Calculated properties

DFT-LDA run on rubidium gallium chloride RbGaCl₃ (space group No. 12) finished: computed electronic band gap = 3.66 eV
PET-MAD-S 1.6 (machine-learned potential) run on CaLaIn4 (space group Imm2), -3% uniaxial strain along [100] finished: frequency of the lowest Γ-point optical mode (negative values denote imaginary frequencies) = 57.06 cm⁻¹
HSE run on KNa2BiBr6 (space group R3), +1.6% biaxial strain in the (0001) plane finished: lattice strain perpendicular to the (0001) planes = -1.627 %
GGA-PBEsol run on Ag5Se (space group P-62m) finished: product of resistivity and electron mean free path along the c direction = 16.35 10⁻¹⁶ Ω m²
vdW-DF2 run on In₃Al₂As₄Sb (space group No. 160) finished: E_f = -0.30 eV atom⁻¹
MACE-MPA-0+D3(BJ) (machine-learned potential) run on indium aluminum arsenide In₄AlAs₅ (space group No. 119) finished: E_f = -0.22 eV atom⁻¹
PET-OMAD-S (machine-learned potential) run on Hf₂Zr₂CN₃ (space group No. 47) finished: VRH shear modulus G = 152.0 GPa, aggregate Young's modulus Y (VRH) = 376.5 GPa, ν_VRH = 0.239, polycrystalline P-wave velocity = 6.510 km s⁻¹, speed of sound (shear waves, polycrystal) = 3.814 km s⁻¹, Debye temperature Θ_D from the average sound velocity = 553.1 K
r²SCAN run on orthorhombic CuGeO₃, uniaxial strain ∥ [010]: -1.5%, transverse dimensions constant (remark: not the ground state) finished: total magnetic moment per atom = 0.20 μ_B/atom
optPBE-vdW run on lanthanum gallium indium oxide LaGaIn₂O₆ (space group No. 148) finished: bulk modulus B_0 = 118 GPa
GGA-PBEsol run on calcium cadmium arsenide CaCd₂As₂ (space group No. 139) finished: V/N = 23.0 Å³ per atom; vs observed: CaCd2As2 (P-3m1): volume = 23.99 Å³/atom (diffraction)
HSE run on YSH (space group No. 194), (112̄0)-plane biaxial strain: +2%, cell clamped out of plane finished: frequency of the lowest Γ-point optical mode (negative values denote imaginary frequencies) = 114.4 cm⁻¹
r²SCAN+D3(BJ) run on K2SrSnS4 (space group I-42m), -4.5% biaxial strain in the (001) plane, other dimensions held (remark: without LO-TO splitting) finished: highest phonon wavenumber at q = 0 (without LO–TO splitting) = 342 cm⁻¹
SevenNet-0+D3(BJ) (machine-learned potential) run on Al₂AsPSe₈ (space group No. 5) finished: bulk modulus B_0 = 27 GPa
GGA-PBEsol run on Ca₂Zn₂SeTe₃ (space group No. 8) finished: harmonic mean of the directional hole effective masses = 0.656 m₀, VRH shear modulus G = 15.62 GPa, aggregate Young's modulus Y (VRH) = 40.89 GPa, ν_VRH = 0.309, polycrystalline P-wave velocity = 3.410 km s⁻¹
PET-OMat-S (machine-learned potential) run on C54 TiSi₂ (space group No. 70), uniaxial strain ε = +1.2% along [001] finished: V/N = 14.3 Å³ per atom; vs observed: unstrained TiSi2 (Fddd): volume = 14.14 Å³/atom (diffraction)
OFR2 run on beta-ZrSi (space group No. 63), ε_biax = +3% in the (010) plane (remark: doubtful) finished: average v_F = 3.868 10⁵ m/s